Computed values

LaScAl2O6 (Imm2), (001)-plane biaxial strain: -0.8% | r2SCAN meta-GGA | a: 5.258 angstrom | b-axis length: 7.355 angstrom | unit-cell parameter c: 5.251 angstrom | ρ: 5.460 g/cc | ⟨d_NN⟩: 1.954 angstrom | d_min(Sc–first shell): 2.171 angstrom
CrGa (I-4m2) | DFT (PBEsol) | a: 3.546 angstrom | unit-cell parameter c: 18.14 angstrom | ρ: 7.092 g/cc | ⟨d_NN⟩: 2.477 angstrom
Ti5IrGa2 (I4/mmm) | r2SCAN meta-GGA | a: 4.540 angstrom | unit-cell parameter c: 12.01 angstrom | ρ: 7.660 g/cc | ⟨d_NN⟩: 2.703 angstrom
Cu4AgAl5 (P4/mmm), -1.2% uniaxial deformation along [110] | r2SCAN meta-GGA (remark: doubtful: the k-mesh, or the interpolation on it, may be too coarse) | a: 2.799 angstrom | unit-cell parameter c: 17.50 angstrom | d_min(Cu–first shell): 2.571 angstrom | maximum distance from Cu to its first-shell neighbors: 2.799 angstrom | average transverse strain: 0.398 %
Ta5Rh (C2/m) | r2SCAN meta-GGA | a: 10.28 angstrom | b-axis length: 3.303 angstrom | unit-cell parameter c: 6.443 angstrom | ρ: 16.16 g/cc | ⟨d_NN⟩: 2.800 angstrom | ∠(a, c) of the conventional cell: 108.9 degrees
CrPt2In (P4/mmm), -1.2% biaxial strain in the (001) plane | r2SCAN meta-GGA | a: 4.074 angstrom | unit-cell parameter c: 3.878 angstrom | ρ: 14.37 g/cc | ⟨d_NN⟩: 2.812 angstrom | d_min(Cr–first shell): 2.812 angstrom | maximum distance from Cr to its first-shell neighbors: 2.881 angstrom
Zr3Se (Cmcm) | r2SCAN meta-GGA | a: 3.693 angstrom | b-axis length: 10.31 angstrom | unit-cell parameter c: 8.745 angstrom | ρ: 7.032 g/cc | ⟨d_NN⟩: 2.792 angstrom | d_min(Se–first shell): 2.762 angstrom
V3Se4 (P-1), +2.25% uniaxial deformation along [100] | DFT (PBEsol) | a: 3.303 angstrom | b-axis length: 6.057 angstrom | unit-cell parameter c: 6.896 angstrom | ρ: 6.449 g/cc | ⟨d_NN⟩: 2.463 angstrom | d_min(Se–first shell): 2.415 angstrom
pyrochlore Lu2V2O7 (Fd-3m), at 4 GPa | r2SCAN meta-GGA | a: 9.861 angstrom | ρ: 7.811 g/cc | ⟨d_NN⟩: 1.980 angstrom [experiment: Lu2V2O7 (cubic, Fd-3m) at ambient pressure: a = 9.923 Å]
Sc4AuAg2Cd (R-3m), +2% uniaxial strain along [0001] | r2SCAN meta-GGA | a: 4.832 angstrom | unit-cell parameter c: 24.24 angstrom | ρ: 7.165 g/cc | ⟨d_NN⟩: 2.912 angstrom | d_min(Cd–first shell): 3.013 angstrom | maximum distance from Cd to its first-shell neighbors: 3.343 angstrom
NaFeP (P4/nmm), under an applied pressure of 3 GPa | r2SCAN meta-GGA | a: 3.739 angstrom | unit-cell parameter c: 6.437 angstrom | ρ: 4.052 g/cc | ⟨d_NN⟩: 2.423 angstrom | d_min(Na–first shell): 2.887 angstrom | maximum distance from Na to its first-shell neighbors: 3.739 angstrom
GeH3Cl (germyl chloride) (Cmc21), under an applied pressure of 4 GPa | HSE06+D3 | a: 6.492 angstrom | b-axis length: 5.128 angstrom | unit-cell parameter c: 7.753 angstrom | ρ: 2.860 g/cc | ⟨d_NN⟩: 1.646 angstrom | d_min(Ge–first shell): 1.504 angstrom
Cd4ZnSe5 (I-4), -2.4% biaxial strain in the (001) plane | HSE06 hybrid DFT | a: 9.337 angstrom | unit-cell parameter c: 6.249 angstrom | ρ: 5.547 g/cc | ⟨d_NN⟩: 2.553 angstrom | d_min(Zn–first shell): 2.466 angstrom | maximum distance from Zn to its first-shell neighbors: 2.466 angstrom
L10 AuCu, +0.8% uniaxial deformation along [110] | r2SCAN meta-GGA | a: 2.848 angstrom | unit-cell parameter c: 3.584 angstrom | ρ: 14.88 g/cc | ⟨d_NN⟩: 2.690 angstrom | d_min(Cu–first shell): 2.690 angstrom | maximum distance from Cu to its first-shell neighbors: 2.848 angstrom [experiment: unstrained AuCu (tetra-auricupride, P4/mmm): density = 15.03 g/cm³; unstrained AuCu (P4/mmm): a = 2.8, c = 3.67 Å (diffraction)]
K3TeO4F (P-43m) | HSE06 hybrid DFT | a: 5.707 angstrom | ρ: 2.929 g/cc | ⟨d_NN⟩: 2.244 angstrom
CeCo3B2 (P6/mmm) | r2SCAN meta-GGA | a: 5.021 angstrom | unit-cell parameter c: 2.977 angstrom | ρ: 8.651 g/cc | ⟨d_NN⟩: 2.214 angstrom | d_min(B–first shell): 2.078 angstrom | maximum distance from B to its first-shell neighbors: 2.078 angstrom [experiment: a = 5.057 Å (298 K)]
InGaB2As4 (Cm) | r2SCAN meta-GGA | a: 12.36 angstrom | b-axis length: 3.718 angstrom | unit-cell parameter c: 6.688 angstrom | ρ: 5.533 g/cc | ⟨d_NN⟩: 2.205 angstrom | ∠(a, c) of the conventional cell: 98.90 degrees
CsRb3Zn2Sn2 (Pm) | DFT (PBEsol) | a: 6.871 angstrom | b-axis length: 6.677 angstrom | unit-cell parameter c: 7.184 angstrom | ρ: 4.030 g/cc | ⟨d_NN⟩: 3.187 angstrom | ∠(a, c) of the conventional cell: 108.7 degrees
HfCl4 (hafnium(IV) chloride) (P2/c), (001)-plane biaxial strain: +2% | rev-vdW-DF2 | a: 6.413 angstrom | b-axis length: 7.500 angstrom | unit-cell parameter c: 6.157 angstrom | ρ: 3.818 g/cc | ⟨d_NN⟩: 2.381 angstrom | d_min(Cl–first shell): 2.313 angstrom [experiment: HfCl4 (P2/c): a = 6.327, b = 7.377, c = 6.2 Å (diffraction, on the paper's own axes); unstrained HfCl4 (P2/c): density = 3.9 g/cm³]
Ni3HgAlGa (Pmmm), (001)-plane biaxial strain: -0.5% | r2SCAN meta-GGA | a: 2.921 angstrom | b-axis length: 5.724 angstrom | unit-cell parameter c: 9.282 angstrom | ρ: 10.13 g/cc | ⟨d_NN⟩: 2.499 angstrom | d_min(Ga–first shell): 2.428 angstrom
Gd2S3-type Y2O3 (Pnma), at 2.5 GPa | HSE06 hybrid DFT | a: 5.927 angstrom | b-axis length: 3.292 angstrom | unit-cell parameter c: 12.82 angstrom | ρ: 5.995 g/cc | ⟨d_NN⟩: 2.250 angstrom | d_min(O–first shell): 2.210 angstrom [experiment: Y2O3 (Ia-3) at ambient pressure: density = 5.01 g/cm³ (298 K)]
In6Al2Sb3As5 (R3m), under an applied pressure of 2 GPa | r2SCAN meta-GGA | a: 4.318 angstrom | unit-cell parameter c: 84.80 angstrom | ρ: 5.395 g/cc | ⟨d_NN⟩: 2.606 angstrom | d_min(In–first shell): 2.604 angstrom | maximum distance from In to its first-shell neighbors: 2.793 angstrom
Co2Ag2Cu3 (R3m) | DFT (PBEsol) | a: 2.625 angstrom | unit-cell parameter c: 44.89 angstrom | ρ: 9.745 g/cc | ⟨d_NN⟩: 2.549 angstrom | d_min(Co–first shell): 2.487 angstrom | maximum distance from Co to its first-shell neighbors: 2.715 angstrom
Co5Cu (P2/m), (010)-plane biaxial strain: -1.5% | DFT (PBEsol) | a: 4.214 angstrom | b-axis length: 2.481 angstrom | unit-cell parameter c: 5.930 angstrom | ρ: 9.596 g/cc | ⟨d_NN⟩: 2.401 angstrom | d_min(Co–first shell): 2.381 angstrom
ordered Sn0.2Si0.8 (Imm2) | r2SCAN meta-GGA | a: 3.997 angstrom | b-axis length: 20.07 angstrom | unit-cell parameter c: 5.651 angstrom | ρ: 3.386 g/cc | ⟨d_NN⟩: 2.393 angstrom
Ba3GeO (Pnma) | r2SCAN meta-GGA | a: 7.638 angstrom | b-axis length: 10.76 angstrom | unit-cell parameter c: 7.546 angstrom | ρ: 5.361 g/cc | ⟨d_NN⟩: 2.857 angstrom | d_min(O–first shell): 2.742 angstrom [experiment: a = 7.592, b = 10.732, c = 7.559 Å (orthorhombic inverse perovskite, ceramic, 300 K, powder XRD, on the paper's own axes)]
C16H8N2 (P-1) | HSE06+D3 | a: 3.872 angstrom | b-axis length: 8.372 angstrom | unit-cell parameter c: 9.068 angstrom | ρ: 1.385 g/cc | ⟨d_NN⟩: 1.168 angstrom | d_min(N–first shell): 1.157 angstrom [experiment: a = 3.798, b = 8.391, c = 9.099 Å (103 K, X-ray diffraction, on the paper's own axes)]
DyCuPb (F-43m) | DFT (PBEsol) | a: 6.499 angstrom | ρ: 10.48 g/cc | ⟨d_NN⟩: 2.814 angstrom
Sr2CaMgCu4Sb4 (C2/m), (001)-plane biaxial strain: +0.5% | r2SCAN meta-GGA | a: 18.32 angstrom | b-axis length: 4.472 angstrom | unit-cell parameter c: 7.711 angstrom | ρ: 5.682 g/cc | ⟨d_NN⟩: 2.785 angstrom | d_min(Mg–first shell): 3.065 angstrom
kyanite (Al2SiO5), (001)-plane biaxial strain: +1% | r2SCAN meta-GGA | a: 5.624 angstrom | b-axis length: 7.194 angstrom | unit-cell parameter c: 7.815 angstrom | ρ: 3.619 g/cc | ⟨d_NN⟩: 1.718 angstrom [experiment: Al2SiO5 (P-1): a = 7.12, b = 7.848, c = 5.574 Å (single crystal, single-crystal X-ray diffraction, on the paper's own axes); unstrained Al2SiO5 (kyanite, P-1): density = 3.6 g/cm³ (from specific gravity)]
CoAu5In2Bi2 (P3m1) | r2SCAN meta-GGA | a: 4.486 angstrom | unit-cell parameter c: 12.55 angstrom | ρ: 12.84 g/cc | ⟨d_NN⟩: 2.751 angstrom
InB3N4 (Amm2) | r2SCAN meta-GGA | a: 2.643 angstrom | b-axis length: 7.093 angstrom | unit-cell parameter c: 8.374 angstrom | ρ: 4.300 g/cc | ⟨d_NN⟩: 1.529 angstrom